orthorhombic CoFe6Ni (Cmmm), sheared by +4.5% between the [010] and [100] axes / DFT (r2SCAN) / mean distance to the closest neighbouring atom 2.412 Å / shortest Fe–neighbor distance in the first coordination shell 2.412 Å / largest Fe–ligand distance in the first coordination shell 2.517 Å
rhombohedral As3NaZn4 (R-3m) / DFT (r2SCAN) / mean atomic volume 20.2 Å³/atom [measured: volume 20.61 Å³/atom (200 K, diffraction)]
monoclinic Hg2MgS3 (Cm), Cm configuration / hybrid DFT (HSE06) / density ρ 5.806 g/cc / mean distance to the closest neighbouring atom 2.500 Å / lattice parameter a 7.158 Å / lattice constant b 12.40 Å / unit-cell edge length c 7.135 Å / lattice parameter β (conventional cell) 109.5 °
monoclinic HfTe8TiZr2 (C2) / vdW-DF3-opt2 / electronic density of states near the Fermi level (within about 0.4 eV) 0.397 states/eV per atom
Sc4IrCu3 (I4/mmm), I4/mmm order with 42% unlike pairs / PET-MAD-S 1.6 (machine-learned potential) / relative energy vs. P4/mmm ordering 0.221 meV/atom
triclinic BaO12Sc2Te4 (P-1), -3.6% uniaxial deformation along [100] / DFT (r2SCAN) / onset of the high-absorption region (α ≥ 10/μm) 4.294 eV / optical reflectance for 589 nm light 11.74 % / real part of the complex refractive index at 589 nm 2.042 / absorption index k at 589 nm 0.000 / real part of the complex refractive index at 193 nm 2.269 / absorption index k at 193 nm 1.245
monoclinic LuNbO6Sr2 (C2/m) / DFT (r2SCAN) (remark: doubtful) / m_e* 0.83 m0
tetragonal Ag2CaSn2 (I4/mmm) / PET-OMat-S (machine-learned potential) / Hill-averaged shear modulus G_H 14.46 GPa / Young's modulus (Voigt–Reuss–Hill average) 39.44 GPa / ν (Hill average) 0.363 / speed of sound (longitudinal, polycrystalline) 3.225 km s⁻¹ / polycrystalline shear wave velocity 1.494 km s⁻¹ / Debye temperature from elastic wave velocities 170.7 K
cubic AuFe4Mo (F-43m), +2% (001) biaxial strain / TM (remark: doubtful) / electronic density of states near the Fermi level (within about 0.2 eV) 0.656 states/eV per atom / spin polarization around the Fermi energy 8.56 % / largest on-site spin moment 1.918 Bohr magnetons
trigonal CuMgS2 (P3m1) / DFT (LDA) / mean atomic volume 19.4 Å³/atom
cubic Al4Co3Ru (Im-3m) / MS-B86bl / mean atomic volume 12.0 Å³/atom
orthorhombic CdHgMgTe4Zn (Pmm2) / PBEsol+D3(BJ) / harmonic mean of the directional hole effective masses 0.208 m0
monoclinic C8MoNbSi2Ti4 (Pm) / r²SCAN+rVV10 (remark: doubtful: it includes the strain energy of another functional's geometry) / E_f -0.13 eV atom⁻¹
La2FeRhO6 (R-3) / SevenNet-l3i5 (machine-learned potential) / mean atomic volume 12.5 Å³/atom
MnRu2Zn (Fm-3m) / MACE-MPA-0 (machine-learned potential) (remark: not the ground state) / speed of sound (longitudinal, polycrystalline) 5.741 km s⁻¹ / polycrystalline shear wave velocity 2.969 km s⁻¹ / Debye temperature from elastic wave velocities 415.9 K
wurtzite zinc oxide (P6_3mc), sheared by +0.75% between the [11-20] and [1-100] axes / hybrid DFT (HSE06) / mean distance to the closest neighbouring atom 1.982 Å / shortest O–neighbor distance in the first coordination shell 1.982 Å / largest O–ligand distance in the first coordination shell 1.992 Å
trigonal AgBaMnNaO8V2 (P3m1) / hybrid DFT (HSE06) / net magnetization 0.36 μB per atom
orthorhombic CoCu2Se4Si (Pmn2_1) / DFT (PBEsol) (remark: not the ground state) / E_f -0.20 eV atom⁻¹
rhombohedral F6GaTl (R-3), +3% biaxial strain parallel to (0001), zero out-of-plane strain / TASK (remark: doubtful) / harmonic mean of the directional hole effective masses 2.303 m0
cubic SnTa (F-43m) / DFT (PBEsol) / electronic density of states near the Fermi level (within about 0.2 eV) 1.122 states/eV per atom / Fermi-surface average of v_F 2.939 10⁵ m/s
cubic Co7Sn (Fm-3m) / MACE-MPA-0 (machine-learned potential) / E_f 0.14 eV atom⁻¹
WVPd4 (P4/mmm) / DFT (PBEsol) / electronic density of states near the Fermi level (within about 0.2 eV) 0.890 states/eV per atom
Ba2NiCu3Si2 (P3m1) / MACE-MPA-0 (machine-learned potential) (remark: without LO-TO splitting) / top zone-centre optical mode 302 cm^-1
monoclinic MoS6Sr3 (C2/m) / DFT (r2SCAN) / density ρ 3.566 g/cc / mean distance to the closest neighbouring atom 2.561 Å / lattice parameter a 11.88 Å / lattice constant b 7.033 Å / unit-cell edge length c 7.256 Å / lattice parameter β (conventional cell) 122.2 °